Calculated properties

crystal; space group; system; theory; result; experiment
chalcopyrite lithium gallium telluride; -; at a pressure of 1 GPa; PET-OMAD-S (machine-learned potential); bulk modulus K 34 GPa; -
w-boron nitride; -; at a pressure of 7.5 GPa; WC; electron effective mass 0.40 m₀; -
B2 YZn; Pm-3m; -; r²SCAN; atomic volume 22.7 Å³ per atom; volume = 22.56 Å³/atom (diffraction)
zinc-blende gallium arsenide; F-43m; at a pressure of 1.5 GPa; GFN1-xTB (tight binding); atomic volume 23.4 Å³ per atom; GaAs (F-43m) at ambient pressure: volume = 22.59 Å³/atom (diffraction)
α-lithium oxide; -; at a pressure of 2 GPa; SCAN; atomic volume 8.0 Å³ per atom; Li2O (Fm-3m) at ambient pressure: volume = 8.26 Å³/atom (diffraction)
GaB2N2P; I-4m2; -; r²SCAN; "transverse sound velocity vt of the polycrystalline aggregate 6.277 km s⁻¹; elastic-constant Debye temperature TD 968.0 K"; -
zinc-blende aluminum phosphide; F-43m; +2% equibiaxial strain in (001); RPBE; "energy relative to the unstrained structure 6.347 meV/atom; avg. in-plane stress (+ = tension) 2.371 GPa"; -
zinc-blende Si₀.₅Ge₀.₅; -; -1.6% equibiaxial strain in (001); PBE; calculated band-gap energy 0.43 eV; Si0.5Ge0.5 (alloy, amorphous): optical gap = 1.45 eV (film, hydrogenated a-Si,Ge:H, about 50 at.% Ge, glow discharge, Tauc plot)